Simulation summary

1. silver selenite (P2₁/c): DFT (r2SCAN) electronic permittivity by r2SCAN 4.70
2. Rb₃SeS₂ (Immm): DFT (r2SCAN) electronic permittivity by r2SCAN 2.85
3. Cs₁₀MnGa₉O₂₀(OH)₄ (P1): DFT (r2SCAN) electronic permittivity by r2SCAN 3.15
4. Mg₂NbN₃ (magnesium niobium nitride) (Cc): DFT (r2SCAN) electronic permittivity by r2SCAN 7.52
5. full-Heusler Ba₂AuSb: DFT (r2SCAN) electronic permittivity by r2SCAN 15.32
6. silver iodide (F4̄3m): DFT (r2SCAN) electronic permittivity by r2SCAN 4.71; vs expt.: electronic permittivity = 4.9 (zincblende)
7. BaTe₂O₇ (P2/c): DFT (r2SCAN) electronic permittivity by r2SCAN 3.54
8. intermetallic Cs₈AuTl₆In₅ (R3̄): DFT (r2SCAN) electronic permittivity by r2SCAN 10.12
9. ZnAl2Se4 (Imma): DFT (r2SCAN) electronic permittivity by r2SCAN 10.81
10. Ra2Ba4Au3Sb3 (P-3m1): DFT (r2SCAN) electronic permittivity by r2SCAN 14.78
11. KGa₂Te₆Cl₉ (P1): DFT (r2SCAN) electronic permittivity by r2SCAN 4.09
12. Ag6O(SeO3)2 (R-3m): DFT (r2SCAN) electronic permittivity by r2SCAN 4.58
13. Ag3VO4 (R3c): DFT (r2SCAN) electronic permittivity by r2SCAN 5.66
14. germanium dioxide (C2/m): DFT (r2SCAN) electronic permittivity by r2SCAN 2.99; vs expt.: GeO2 (P42/mnm): electronic permittivity = 4.1 (in the basal plane)
15. LaMgInTe₄ (lanthanum magnesium indium telluride) (I4̄): DFT (r2SCAN) electronic permittivity by r2SCAN 9.14
16. In₂GeTe₄ (I4̄): DFT (r2SCAN) electronic permittivity by r2SCAN 10.83
17. Na2CdOF2 (I4/mmm): DFT (r2SCAN) electronic permittivity by r2SCAN 2.95
18. potassium cyanide (Cc): DFT (r2SCAN) electronic permittivity by r2SCAN 2.02
19. LiBa₂TcO₆ (lithium barium technetium oxide) (Fm3̄m): DFT (r2SCAN) electronic permittivity by r2SCAN 4.91
20. BaHfSe₃ (barium hafnium selenide) (Pnma): DFT (r2SCAN) electronic permittivity by r2SCAN 7.53
21. Ca2SnS4 (P21/m): DFT (r2SCAN) electronic permittivity by r2SCAN 7.50
22. Sr₂YBiO₆ (strontium yttrium bismuth oxide) (Pn3̄): DFT (r2SCAN) electronic permittivity by r2SCAN 4.11
23. BiHg3Se4I (P63mc): DFT (r2SCAN) electronic permittivity by r2SCAN 8.08
24. aluminum nitride (P6₃/mmc): DFT (r2SCAN) electronic permittivity by r2SCAN 4.87; vs expt.: AlN (P63mc): electronic permittivity = 4.6